Ti₂W₂NiCu₃ [I4mm] by vdW-DF -> volume per atom 14.5 Å^3/atom
Mg₂AsI [R3m] by PET-OMat-S (machine-learned potential) -> bulk modulus 18 GPa
TaWB2 [R-3m] by vdW-DF-cx -> N(E) within ~0.2 eV of EF 0.345 states/eV per atom, ⟨vF⟩ 5.161 10⁵ m/s
V₇FeO₁₂ [Cm] by r2SCAN -> total magnetic moment per atom 0.85 μB/atom
Ga3Al3P4As2 [Pmm2] by PBE -> largest Ga–ligand distance in the first coordination shell 2.462 Å
CaFe₂Sb₃O₈ [Ama2] by r2SCAN -> largest on-site spin moment 4.030 Bohr magnetons
GaSe, two-dimensional structure by PBEsol -> E_vac − E_VBM 5.53 eV
Sn₄As₃ [R3̄m], under uniaxial strain of +3.6% in the [11̄00] direction by PBEsol -> volume per atom 25.0 Å^3/atom [experiment: unstrained Sn4As3 (R-3m): volume 24.76 Å³/atom (diffraction)]
M'-type GdTaO₄, +4.5% biaxial strain in (100), no Poisson relaxation by PBEsol -> largest on-site spin moment 6.788 Bohr magnetons, strain energy Es 45.98 meV atom⁻¹, mean in-plane stress σ∥ (positive = tensile) 11.80 GPa
TiO₂-II, under uniaxial strain of -1% in the [010] direction by PBE (remark: doubtful) -> electron effective mass 2.01 m₀ [experiment: unstrained TiO2 (anatase, I41/amd): electron mass 1 m_e (single crystal)]
Pd₃Nb₂S₈ [Pbam], (001) plane strained biaxially by -2.25% by PBE -> calculated smallest direct gap 0.826 eV
WZ GaAs by r2SCAN+rVV10 -> volume per atom 22.5 Å^3/atom [experiment: GaAs (F-43m): volume 22.59 Å³/atom (diffraction)]